Computed values

zinc blende GaN with Mg on 16.7% of the cation sites and Zr on 16.7% of the cation sites (stress-free, one quasi-random Ga32Mg8Zr8N48 cell) was studied in DFT (LDA) (remark: not checked against measurements), where its lattice constant a equals 4.569 Å. Within DFT (PBEsol), wurtzite ZnO containing 50 at.% magnesium relative to total cations ((0001) film at -3% biaxial strain, one quasi-random Zn24Mg24O48 cell) (remark: not checked against measurements) is found to have a lattice constant a of 3.157 Å and a lattice constant c of 5.313 Å. zinc blende AlN co-doped with 25% Zn and 12.5% Ta on the cation sites (stress-free, one quasi-random Al30Zn12Ta6N48 cell) was studied in r2SCAN+rVV10 (remark: not checked against measurements), where its lattice constant a equals 4.477 Å. Within r2SCAN+rVV10, Ca/Ta co-substituted anatase TiO2 with 1 Ca and 2 Ta on the Ti sublattice per 16 f.u. (lowest arrangement found, stress-free, space group P1, the ideal anatase cell's axes a ≤ b) (remark: not checked against measurements) is found to have an a of 3.804 Å, a lattice parameter b of 3.817 Å, a lattice parameter c of 9.757 Å, a volume per formula unit of 35.41 Å^3 and a maximum lattice angle deviation from 90° of 0.2 °. wurtzite GaN with Lu on 25% of the cation sites (stress-free, one quasi-random Ga36Lu12N48 cell) was studied in DFT (r2SCAN) (remark: not checked against measurements), where its lattice constant a equals 3.319 Å and its lattice constant c equals 5.258 Å. Within DFT (PBEsol), wurtzite AlN with Ca on 33.3% of the cation sites and Ta on 16.7% of the cation sites (stress-free, one quasi-random Al24Ca16Ta8N48 cell) (remark: not checked against measurements) is found to have a lattice constant a of 3.427 Å and a lattice constant c of 5.081 Å. wurtzite-type AlN (stress-free) was studied in hybrid DFT (HSE06), where its lattice constant a equals 3.105 Å and its lattice constant c equals 4.968 Å. (Zn, Ta) co-doped layered hexagonal AlN with 4.17% Zn and 2.08% Ta on the cation sites, layers held flat (stress-free, one quasi-random Al45Zn2TaN48 cell) was studied in DFT (r2SCAN) (remark: not checked against measurements), where its lattice constant a equals 3.304 Å and its lattice constant c equals 4.180 Å. Hf0.5Zr0.5O2 (polar orthorhombic Pca2₁) doped with Er on 18.8% of the cation sublattice and charge-balanced by vacancies on 4.69% of O sites (stress-free, one quasi-random Hf13Zr13Er6O61 cell) was studied in DFT (PBEsol) (remark: not checked against measurements; the polar phase is strongly distorted; a more distorted form of the stress-free polar phase is lower), where its lattice constant a equals 5.227 Å, its lattice constant b equals 5.110 Å and its lattice constant c equals 5.114 Å. Within DFT (PBEsol), ZrO2 (polar orthorhombic Pca2₁) doped with Ga on 6.25% of the cation sublattice and charge-balanced by vacancies on 1.56% of O sites (stress-free, one quasi-random Zr30Ga2O63 cell) (remark: not checked against measurements) is found to have a lattice constant a of 5.247 Å, a lattice constant b of 5.041 Å and a lattice constant c of 5.067 Å. Within r2SCAN+rVV10, polar orthorhombic (Pca21) HfO2 with Gd on 3.12% of the cation sites and Nb on 3.12% of the cation sites (stress-free, one quasi-random Hf30GdNbO64 cell) (remark: not checked against measurements) is found to have a lattice constant a of 5.239 Å, a lattice constant b of 5.027 Å and a lattice constant c of 5.053 Å. polar orthorhombic (Pca21) ZrO2 with Al on 6.25% of the cation sites and compensating vacancies on 1.56% of the O sites, with the dopants filling adjacent cation planes in turn, normal to the polar phase's b axis (stress-free, Zr30Al2O63 cell) was studied in DFT (LDA) (remark: not checked against measurements), where its lattice constant a equals 5.201 Å, its lattice constant b equals 5.006 Å and its lattice constant c equals 5.033 Å. wurtzite AlN with O on 6.25% of the anion sites and compensating vacancies on 2.08% of the cation sites ((0001) film at -3% biaxial strain, Al47N45O3 cell) was studied in DFT (LDA) (remark: not checked against measurements), where its lattice constant a equals 2.997 Å and its lattice constant c equals 5.019 Å. Os2Al3 (I4/mmm) was studied in DFT (r2SCAN), where its a equals 3.1058 Å and its lattice parameter c equals 14.1723 Å. Experiment gives it a = 3.106, c = 14.184 Å. rutile TiO2 with 1 Ti replaced by Ge in a supercell of 8 formula units ((110) film clamped to the lattice of RuO2, space group Cm, the ideal rutile cell's axes a ≤ b) was studied in DFT (LDA) (remark: not checked against measurements; for one orientation of the dopants), where its a equals 4.446 Å, its lattice parameter b equals 4.446 Å, its lattice parameter c equals 3.077 Å, its volume per formula unit equals 30.41 Å^3 and its maximum lattice angle deviation from 90° equals 0.5 °. a (100) superlattice of rutile TiO2 and SnO2 (2 and 1 cation planes in turn, stress-free, space group Pnn2, the ideal rutile cell's axes) was studied in DFT (PBEsol) (remark: not checked against measurements; the rutile cell can't hold a distortion that may lower it), where its a equals 4.664 Å, its lattice parameter b equals 4.659 Å, its lattice parameter c equals 3.035 Å and its volume per formula unit equals 32.98 Å^3.